Simulation summary

## rock-salt hafnium carbide
vdW-DF-cx results
remark: without LO-TO splitting
top optical phonon: 448 cm⁻¹

## GaAl6As7 (#160)
PET-MAD-S 1.6 (machine-learned potential) results
remark: without LO-TO splitting
top optical phonon: 387 cm⁻¹

## cubic lutetium dihydride
PET-OMat-S (machine-learned potential) results
remark: without LO-TO splitting
top optical phonon: 1188 cm⁻¹
experimental value: highest zone-centre phonon 1200 cm⁻¹ (powder, Raman spectroscopy)

## cubic perovskite strontium titanate, under 6 GPa pressure
PBEsol results
remark: without LO-TO splitting
top optical phonon: 570 cm⁻¹
experimental value: SrTiO3 (cubic perovskite, Pm-3m) at ambient pressure: highest zone-centre phonon 546 cm⁻¹ (earlier experimental reports)

## CoCl2 (cobalt chloride), freestanding sheet, under an in-plane biaxial strain of +1.2%
r2SCAN results
remark: without LO-TO splitting
top optical phonon: 258 cm⁻¹

## Mg2Zn3Se2Te3 (#160)
PET-OMAD-S (machine-learned potential) results
remark: without LO-TO splitting
top optical phonon: 312 cm⁻¹

## half-Heusler LuNiSb (#216), (111) biaxial strain, ε = +1.2%
MACE-MPA-0 (machine-learned potential) results
remark: without LO-TO splitting
top optical phonon: 184 cm⁻¹

## C (carbon), freestanding sheet, under an in-plane biaxial strain of -1.6%
r2SCAN results
remark: without LO-TO splitting
top optical phonon: 1693 cm⁻¹

## HgPbBi2 (#123)
PET-OMat-S (machine-learned potential) results
remark: without LO-TO splitting
top optical phonon: 62 cm⁻¹

## NiAs-type SnCu
PBEsol results
remark: without LO-TO splitting
top optical phonon: 238 cm⁻¹

## Na2H2SbCl (#6)
PET-OMat-S (machine-learned potential) results
remark: without LO-TO splitting
top optical phonon: 1608 cm⁻¹

## MgZnO2 (#26), +1.6% uniaxial deformation along [100], cell otherwise fixed
PET-MAD-S 1.6 (machine-learned potential) results
remark: without LO-TO splitting
top optical phonon: 546 cm⁻¹